First-principles data

* chalcopyrite silver aluminum sulfide (I-42d, No. 122): PBE orientationally averaged electronic relative permittivity εr,∞ 5.790, polarization-averaged long-wavelength refractive index 2.406 [lab value: refractive index 2.3 (chalcopyrite)]
* Al5PAs3Sb (Imm2, No. 44): PBE (remark: doubtful) orientationally averaged electronic relative permittivity εr,∞ 9.938, polarization-averaged long-wavelength refractive index 3.152
* HfSn2GeO8 (P2/m): PBEsol orientationally averaged electronic relative permittivity εr,∞ 4.606, polarization-averaged long-wavelength refractive index 2.146
* WMoO6 (Cmm2): PBEsol (remark: doubtful) orientationally averaged electronic relative permittivity εr,∞ 6.117, polarization-averaged long-wavelength refractive index 2.473
* zincblende magnesium telluride: PBE orientationally averaged electronic relative permittivity εr,∞ 5.495, polarization-averaged long-wavelength refractive index 2.344, double refraction (ne − no) 0.000
* TiZr2Pb3O9 (P3m1, No. 156): PBEsol orientationally averaged electronic relative permittivity εr,∞ 6.618, polarization-averaged long-wavelength refractive index 2.573, double refraction (ne − no) -0.088
* Zr2GeSi3O12 (P2): PBEsol orientationally averaged electronic relative permittivity εr,∞ 2.947, polarization-averaged long-wavelength refractive index 1.717
* gold(I) chloride (AuCl) (I4_1/amd, No. 141): PBE+D3(BJ) orientationally averaged electronic relative permittivity εr,∞ 5.547, polarization-averaged long-wavelength refractive index 2.355
* GaAl2In3N6 (P31m, No. 157): PBEsol (remark: doubtful) orientationally averaged electronic relative permittivity εr,∞ 6.724
* AgK2Sb (Cmcm, No. 63): PBE orientationally averaged electronic relative permittivity εr,∞ 7.342, polarization-averaged long-wavelength refractive index 2.710
* zirconium titanate (ZrTiO4) (Pmc2_1, No. 26): PBEsol orientationally averaged electronic relative permittivity εr,∞ 3.819, polarization-averaged long-wavelength refractive index 1.954 [lab value: ZrTiO4 (Pbcn): refractive index 2.2 (film, at 500 nm)]
* Sc3AlN4 (P-43m): PBEsol orientationally averaged electronic relative permittivity εr,∞ 6.347
* LuY3O6 (Cm, No. 8): r2SCAN orientationally averaged electronic relative permittivity εr,∞ 4.139, polarization-averaged long-wavelength refractive index 2.034
* Al2YLaO6 (R32, No. 155): PBE orientationally averaged electronic relative permittivity εr,∞ 4.462, polarization-averaged long-wavelength refractive index 2.112, double refraction (ne − no) -0.037
* indium disilicate (In2Si2O7) (C2/m, No. 12): PBEsol orientationally averaged electronic relative permittivity εr,∞ 3.469, polarization-averaged long-wavelength refractive index 1.863
* ZnBe3STeSe2 (Cm, No. 8): PBE orientationally averaged electronic relative permittivity εr,∞ 6.536
* Mg3CdS2Se2 (Cmm2, No. 35): PBEsol orientationally averaged electronic relative permittivity εr,∞ 4.942, polarization-averaged long-wavelength refractive index 2.223
* AgLi2Na2Cl3Br2 (Imm2, No. 44): r2SCAN orientationally averaged electronic relative permittivity εr,∞ 3.086, polarization-averaged long-wavelength refractive index 1.757
* HgZn2MgSe4 (Pmm2, No. 25): PBE (remark: doubtful) orientationally averaged electronic relative permittivity εr,∞ 8.197, polarization-averaged long-wavelength refractive index 2.863
* Ga2AlIn3N6 (C2/m, No. 12): PBE (remark: doubtful) orientationally averaged electronic relative permittivity εr,∞ 9.268
* Zr2GeSiO8 (Pm, No. 6): PBEsol orientationally averaged electronic relative permittivity εr,∞ 4.771, polarization-averaged long-wavelength refractive index 2.184
* fluorite cadmium fluoride: PBEsol orientationally averaged electronic relative permittivity εr,∞ 2.868, polarization-averaged long-wavelength refractive index 1.694, double refraction (ne − no) 0.000 [lab value: electronic permittivity 2.4, refractive index 1.56 (C1 (fluorite), at 589 nm)]
* Bi4O4Br3Cl (I4mm, No. 107): PBE+D3(BJ) orientationally averaged electronic relative permittivity εr,∞ 6.580, polarization-averaged long-wavelength refractive index 2.565, double refraction (ne − no) -0.357
* tetragonal perovskite barium titanate: PBEsol orientationally averaged electronic relative permittivity εr,∞ 6.206, polarization-averaged long-wavelength refractive index 2.491 [lab value: electronic permittivity 5.76 (approximate, square of visible refractive index 2.4), refractive index 2.365 (at 546 nm)]
* rock-salt BaS (Fm-3m): PBEsol orientationally averaged electronic relative permittivity εr,∞ 4.997, polarization-averaged long-wavelength refractive index 2.236, double refraction (ne − no) 0.000 [lab value: electronic permittivity 4.64 (rock-salt), refractive index 2.155 (at 589 nm)]
* GaScIn2O6 (R3): PBEsol orientationally averaged electronic relative permittivity εr,∞ 4.765, polarization-averaged long-wavelength refractive index 2.183, double refraction (ne − no) -0.057
* α-calcium fluoride: PBEsol orientationally averaged electronic relative permittivity εr,∞ 2.315, polarization-averaged long-wavelength refractive index 1.522, double refraction (ne − no) 0.000 [lab value: electronic permittivity 2.05, refractive index 1.4 (average value); CaF2 (Fm-3m): size of the birefringence 0.0025 (evaporated film, from columnar microstructure, optic axis normal to film)]
* BaSrTe4O12 (Amm2): PBEsol orientationally averaged electronic relative permittivity εr,∞ 4.666, polarization-averaged long-wavelength refractive index 2.160
* SnTiF8 (Cmmm, No. 65): PBE+D3(BJ) orientationally averaged electronic relative permittivity εr,∞ 2.641, polarization-averaged long-wavelength refractive index 1.625
* HfSi2N4 (Pm, No. 6): PBEsol orientationally averaged electronic relative permittivity εr,∞ 5.426
* sodium carbide (NaC) (Immm, No. 71): r2SCAN+D3(BJ) orientationally averaged electronic relative permittivity εr,∞ 2.523, polarization-averaged long-wavelength refractive index 1.588
* Pb3CaI8 (P-3m1, No. 164): PBE+D3(BJ) orientationally averaged electronic relative permittivity εr,∞ 5.554, polarization-averaged long-wavelength refractive index 2.357